Simulation summary

Task: estimate the r2SCAN+rVV10 result for wolframite-type nickel(II) molybdate (remark: not the ground state).
Answer: maximum spin magnetic moment on a single atom 1.642 μ_B
Experimentally, NiMoO4 (C2/m) has an ordered moment of 1.62 μB (for Ni, 1.5 K, neutron powder diffraction).

Task: estimate the r2SCAN+rVV10 result for BaSrLaRuO6 (space group R3) (remark: not the ground state).
Answer: maximum spin magnetic moment on a single atom 1.807 μ_B

Q: What does HISS give for V2Mo2SSe7 (space group P3m1)?
A: The maximum spin magnetic moment on a single atom is 1.292 μ_B.

Q: What does HSE06 hybrid DFT give for BaFeAsO6 (space group P312) (remark: not the ground state)?
A: The maximum spin magnetic moment on a single atom is 2.726 μ_B.